Calculated properties

InGa2BN4 in Cm
functional: PBE+D3(BJ)
theoretical minimum direct band gap: 1.061 eV

ScAlN2 in P4/mmm, -1% uniaxial strain along [100]
functional: RPBE
ΔE vs. the undeformed cell: 1.396 meV per atom
σ_uniaxial (tensile > 0): -4.096 GPa

γ′-Fe4C
functional: r²SCAN
DOS at the Fermi level: 0.697 states/eV per atom
DOS spin polarization near EF: -65.01 %
maximum local spin moment: 3.200 μB

cristobalite-type BPO4 in I-4
functional: HSE06@PBE
theoretical minimum direct band gap: 9.793 eV

tetragonal F2 H1 Sb1 in P4/mmm
functional: DFT-LDA
theoretical band gap: 0.00 eV

Al5P3As2 in R3m
functional: PET-OMat-S (machine-learned potential)
remark: without LO-TO splitting
highest Γ-point phonon frequency: 455 cm-1

trigonal C3 Ge2 Pb1 in P3m1
functional: GGA-PBEsol
volume: 14.3 Å^3/atom

tetragonal As1 Mn1 Na1 in P4/nmm
functional: GGA-PBEsol
maximum local spin moment: 3.512 μB
lab value: ordered moment = 4.01 μB (PbFCl type, for Mn, extrapolated to 0 K)

monoclinic Ga3 O6 Sc1 in Cm, +3% biaxial strain in the (001) plane
functional: GFN1-xTB (tight binding)
volume: 11.2 Å^3/atom

Janus SnSSe in P3m1, +0.8% biaxial strain in the (0001) plane
functional: PBE+D3
ΔE vs. the undeformed cell: 1.074 meV per atom
⟨σ∥⟩ (tension positive): 0.907 GPa

Cd2ZnS2Se in P3m1, +2.25% biaxial strain in the (0001) plane
functional: GLLB-SC
effective mass of electrons: 0.16 m_e

rock-salt ZrC in Fm-3m, +4.5% uniaxial strain along [001], other dimensions held
functional: PET-MAD-S 1.6 (machine-learned potential)
remark: without LO-TO splitting
highest Γ-point phonon frequency: 404 cm-1
lab value: unstrained ZrC (Fm-3m): zone-centre TO phonon = 13 THz, or 434 cm⁻¹ (zone-centre optical mode, TO and LO not distinguished)

ZrGeO4 in P-4m2
functional: AM05
effective mass of electrons: 0.26 m_e

1T-VTe2 in P-3m1, +1% uniaxial strain along [0001]
functional: PBE+rVV10L
magnetic moment per atom: 0.23 μ_B/atom

Ga3AlAs4 in Amm2
functional: GGA-PBEsol
D_calc: 4.833 g cm⁻³
nearest-neighbor distance averaged over all atoms: 2.461 Å

monoclinic H2 Na5 P6 Sb5 in Cm, +4.5% shear strain between [100] and [010]
functional: GGA-PBE
effective mass of electrons: 0.43 m_e

tetragonal Hf3 O8 Zr1 in P-42m, +2% biaxial strain in the (001) plane
functional: GGA-PBEsol
ΔE vs. the undeformed cell: 15.21 meV per atom
⟨σ∥⟩ (tension positive): 11.29 GPa

gallium arsenide (GaAs), +1% biaxial strain in the (110) plane
functional: GGA-PBEsol
volume: 23.0 Å^3/atom
lab value: unstrained GaAs (F-43m): volume = 22.59 Å³/atom (diffraction)

rhombohedral Li2 Nb1 O6 Ta1 in R-3, -1% biaxial strain in the (0001) plane
functional: GGA-PBE
a: 5.156 Å
lattice parameter c: 13.95 Å
D_calc: 5.951 g cm⁻³
nearest-neighbor distance averaged over all atoms: 1.982 Å
shortest Ta nearest-neighbour distance: 1.996 Å
maximum first-shell bond length around tantalum: 1.996 Å

WMnFe4 in P63mc
functional: SevenNet-0 (machine-learned potential)
ΔHf: -0.04 eV atom⁻¹

rhombohedral As2 Be1 Sn1 in R3m
functional: GGA-PBEsol
a: 3.956 Å
lattice parameter c: 19.52 Å
D_calc: 5.227 g cm⁻³
nearest-neighbor distance averaged over all atoms: 2.378 Å

α-cadmium sulfate, +1.5% biaxial strain in the (001) plane
functional: PET-OMAD-S (machine-learned potential)
ΔE vs. the undeformed cell: 2.106 meV per atom
⟨σ∥⟩ (tension positive): 1.828 GPa

indium antimonide (InSb), +2% biaxial strain in the (111) plane, other dimensions held
functional: GGA-PBEsol
ΔE vs. the undeformed cell: 7.463 meV per atom
⟨σ∥⟩ (tension positive): 1.883 GPa

cubic tin dioxide in Pa-3, at 8 GPa
functional: PBEsol+D3
theoretical minimum direct band gap: 0.838 eV
lab value: SnO2 (P42/mnm): band gap = 3.5 eV (n-type electrode)

cubic Al1 Ir2 Mg1 in Fm-3m, on the lattice of MgIr2Si
functional: GGA-PBEsol
lowest optical-branch frequency at the BZ center (negative for an imaginary mode): 163.1 cm-1

BaSrZrNbO6 in F-43m, +1.6% biaxial strain in the (110) plane
functional: GGA-PBEsol
volume: 14.0 Å^3/atom

trigonal S5 Se3 Sn1 W3 in P3m1, -3% uniaxial strain along [11-20]
functional: DFT-LDA
theoretical band gap: 0.00 eV

cubic Hf1 O6 Pb1 Sr2 in Fm-3m, at 4.5 GPa
functional: r²SCAN
volume: 14.1 Å^3/atom

tetragonal Hf1 S4 Ti1 in P-4m2
functional: HSE
theoretical band gap: 1.04 eV

monoclinic C6 Ta5 W1 in C2/m
functional: PET-OMat-S (machine-learned potential)
incompressibility: 328 GPa

MgTe in Fm-3m
functional: r²SCAN
Voigt–Reuss–Hill shear modulus: 34.21 GPa
aggregate Young's modulus Y (VRH): 83.73 GPa
elastic tensor component C11: 95.62 GPa
elastic tensor component C12: 27.94 GPa
elastic tensor component C44: 34.46 GPa

Bi2SbTe3 in P3m1, +1% biaxial strain in the (0001) plane
functional: PBE+D3(BJ)
a: 4.423 Å
lattice parameter c: 23.40 Å
D_calc: 7.727 g cm⁻³
nearest-neighbor distance averaged over all atoms: 3.084 Å
shortest Bi nearest-neighbour distance: 3.066 Å
maximum first-shell bond length around bismuth: 3.472 Å